Computed values

We ran r2SCAN meta-GGA on NaScSi2O6 [C2/c] and found that its ΔHf is -3.16 eV atom⁻¹. We ran r2SCAN meta-GGA on Tb4ZnSi3 [Pmm2, #25] and found that its ΔHf is -0.78 eV atom⁻¹. We ran r2SCAN+rVV10 on Sr3As4 [Fdd2, #43] and found that its ΔHf is -1.16 eV atom⁻¹. When B20-type MnGe is calculated with r2SCAN meta-GGA, the ΔHf is -0.07 eV atom⁻¹. We ran HSE06 hybrid DFT on Y2MnS4 [Cmc2_1, #36] and found that its ΔHf is -1.98 eV atom⁻¹. When NaMnO4 [P21/c] is calculated with r2SCAN+rVV10, the ΔHf is -1.51 eV atom⁻¹. We ran HSEsol on Zn4TeSe3 [R3m] and found that its ΔHf is -0.77 eV atom⁻¹. When Fe13Co3 [P4/mmm, #123] is calculated with r2SCAN meta-GGA, the ΔHf is -0.10 eV atom⁻¹. We ran r2SCAN+rVV10 on AgSn2As3 [Cc] and found that its ΔHf is -0.03 eV atom⁻¹. We ran r2SCAN+rVV10 on HgCd2Te2Se [Cmc2_1, #36] and found that its ΔHf is -0.44 eV atom⁻¹. We ran r2SCAN meta-GGA on MgFe4Al [F-43m, #216] and found that its ΔHf is 0.06 eV atom⁻¹. We ran r2SCAN meta-GGA on hemimorphite (Zn4Si2O7(OH)2·H2O) and found that its ΔHf is -1.88 eV atom⁻¹. Experimentally, it has a formation enthalpy of -3865 kJ/mol for Zn4Si2H4O10 (298.15 K, melt solution calorimetry). When Ba2Sr(BO3)2 [C2/m, #12] is calculated with r2SCAN meta-GGA, the ΔHf is -3.05 eV atom⁻¹. We ran r2SCAN meta-GGA on MnNi6Al [P4/mmm] and found that its ΔHf is -0.30 eV atom⁻¹. When Al2VTe4 [P-3m1, #164] is calculated with r2SCAN+rVV10, the ΔHf is -0.56 eV atom⁻¹. When LiCaPaF8 [I-4, #82] is calculated with r2SCAN meta-GGA, the ΔHf is -3.95 eV atom⁻¹.